Computed values

Formula	Space group	System	Method	Remark	Result	experiment
orthorhombic Ta₂O₅	Pmm2, orthorhombic	-	MACE-MPA-0 (machine-learned potential)	doubtful	formation energy -3.00 eV per atom	Ta2O5 (phase not stated): formation enthalpy -2099.6 kJ/mol
trigonal HfNbCN	P3m1, trigonal	at the lattice parameters of TaNbCN	DFT-PBEsol	-	density of states within about 0.2 eV of the Fermi level 0.641 states/eV per atom; mean Fermi velocity 3.875 10⁵ m/s	-
hexagonal BiPd	P6₃/mmc, hexagonal	uniaxial strain ∥ [1-100]: +2.4%	PW91	-	volume 23.7 Å³ per atom	unstrained BiPd (P63/mmc): volume 22.04 Å³/atom (diffraction)
trigonal ordered HfS₀.₅Se₁.₅	P3m1, trigonal	under biaxial strain of -1% in the (0001) plane	DFT (LDA)	-	energy relative to the unstrained cell 2.132 meV/atom; mean in-plane stress, positive in tension -1.264 GPa	-
scheelite-type NaO₄I	I4₁/a, tetragonal	under biaxial strain of +1.5% in the (001) plane	optB88-vdW	-	calculated smallest direct gap 1.407 eV	-
Cr	Im-3m	-	optB88-vdW	doubtful	elastic constant C44 112.6 GPa; Poisson's ratio (Hill average) 0.286; longitudinal speed of sound in a polycrystal 7.813 km/s; transverse speed of sound in a polycrystal 4.275 km/s; elastic Debye temperature 628.9 K	C44 103 GPa (single crystal), Poisson's ratio 0.21 (bcc), longitudinal speed of sound 6608 m/s, or 6.608 km/s (293 K), transverse speed of sound 3980 m/s (A2 (bcc), 323 K), Debye temperature 630 K (bcc)
Pd2Ni2GeSi	P-6m2	-	BLYP	-	density of states within about 0.2 eV of the Fermi level 0.557 states/eV per atom	-
hexagonal Mg₇Li	P-6m2, hexagonal	under biaxial strain of -1.5% in the (0001) plane	PBE+D4	-	density of states within about 0.2 eV of the Fermi level 0.389 states/eV per atom; energy relative to the unstrained cell 2.677 meV/atom; mean in-plane stress, positive in tension -1.263 GPa	-
Ge3Hf3N8	P-6	-	DFT-PBE	-	volume 15.1 Å³ per atom	-
AlTaO4	Cmc21	-	DFT-PBEsol	-	calculated smallest direct gap 3.281 eV	-
orthorhombic tridymite (SiO₂)	C222₁, orthorhombic	uniaxial strain ∥ [100]: +1.5%	DFT-PBEsol	-	volume 15.7 Å³ per atom	unstrained SiO2 (C2221): volume 15.08 Å³/atom (diffraction)
monoclinic CoNiAl₂	P2₁, monoclinic	at 3 gigapascals	r²SCAN+rVV10	-	density of states within about 0.2 eV of the Fermi level 0.724 states/eV per atom	-